First-principles data

We ran r2SCAN meta-GGA on Sr6AgIn (Fmmm) and found that its volume is 43.6 Å³/atom. We ran DFT (PBEsol) on FePt5 (P4/mmm, #123) and found that its volume is 14.5 Å³/atom. When Ge3Si (Pmm2) is calculated with HSE06 hybrid DFT, the volume is 22.1 Å³/atom. When InAlNSb (P3m1, #156) is calculated with vdW-DF-cx, the volume is 22.1 Å³/atom. We ran DFT (PBEsol) on Ca2RhF8 (C2/m, #12) and found that its volume is 13.3 Å³/atom. In experiments on Nb2SnO6 (C2/c), the volume is 12.87 Å³/atom (diffraction). We ran r²SCAN+D3(BJ) on foordite Nb2SnO6 and found that its volume is 12.9 Å³/atom. We ran SOGGA on Ni2As (Fm-3m) and found that its volume is 13.0 Å³/atom. When VHf2S6 (P-31m) is calculated with r²SCAN+rVV10, the volume is 20.9 Å³/atom. When Sc2Hf3Zr3N8 (Fmmm, #69) is calculated with PET-OMat-S (machine-learned potential), the volume is 11.8 Å³/atom. We ran HISS on RbKPtTe2 (Imm2, #44) and found that its volume is 34.1 Å³/atom. When Al2NP (R3m, #160) is calculated with MACE-MPA-0 (machine-learned potential), the volume is 15.2 Å³/atom. We ran SevenNet-l3i5 (machine-learned potential) on Li2BeGe (Imm2, #44) and found that its volume is 12.7 Å³/atom. When Zn2SnGeAs4 (I-4, #82) is calculated with HSEsol, the volume is 23.4 Å³/atom. When half-Heusler ZrNiGe is calculated with r²SCAN+rVV10, the volume is 16.6 Å³/atom. We ran rev-vdW-DF2 on Hf2ZrSSe5 (Cm) and found that its volume is 24.5 Å³/atom. We ran HSE06 hybrid DFT on SrCaBi2O6 (R3) and found that its volume is 15.3 Å³/atom. Experimentally, TiS2 (C2/m) has a volume of 39.12 Å³/atom (diffraction). We ran DFT-LDA on titanium disulfide (TiS2) (P42/mnm, #136) and found that its volume is 18.4 Å³/atom. When Co9B2CSn3 (P-3m1) is calculated with DFT (PBEsol), the volume is 11.1 Å³/atom. We ran r2SCAN meta-GGA on Rh5Zn (P4/mmm) and found that its volume is 13.6 Å³/atom. We ran DFT (PBEsol) on Ag2Al (Fmmm, #69) (remark: doubtful) and found that its volume is 16.0 Å³/atom. When GaP (F-43m) is measured, the volume is 20.24 Å³/atom (diffraction). We ran HSE06 hybrid DFT on B1 gallium phosphide and found that its volume is 16.7 Å³/atom. We ran PET-OMAD-S (machine-learned potential) on K2PtCl6-type rubidium hafnium chloride and found that its volume is 28.5 Å³/atom. We ran r2SCAN meta-GGA on Mn4Co4SiGe3 (Pm, #6) and found that its volume is 12.7 Å³/atom. We ran DFT (PBEsol) on MnCoGe (P-62m, #189) and found that its volume is 12.5 Å³/atom. When MgLa2Co2 (P4/mbm, #127) is calculated with r2SCAN meta-GGA, the volume is 22.3 Å³/atom. When Hf2ZrTiN4 (R-3m, #166) is calculated with r2SCAN meta-GGA, the volume is 11.2 Å³/atom. When LaCN2Cl (P21/m) is measured, the volume is 15.92 Å³/atom (diffraction). We ran r2SCAN meta-GGA on LaCN2Cl (P21/m, #11) and found that its volume is 16.0 Å³/atom. When SnPb5Se8 (C2/m) is calculated with rVV10, the volume is 30.7 Å³/atom. When Li2HgSiSe4 (Pmn21, #31) is calculated with PET-MAD-S 1.6 (machine-learned potential), the volume is 24.2 Å³/atom. We ran r2SCAN meta-GGA on ZrNiPt7 (Fmm2, #42) and found that its volume is 15.3 Å³/atom. When Ag3GeS4 (Pmn21) is calculated with PET-MAD-S 1.6 (machine-learned potential), the volume is 22.4 Å³/atom. In the lab, Bi2Te2S (R-3m) shows a volume of 32.48 Å³/atom (diffraction). We ran SCAN+rVV10 on Bi2Te2S (C2/m, #12) and found that its volume is 31.5 Å³/atom.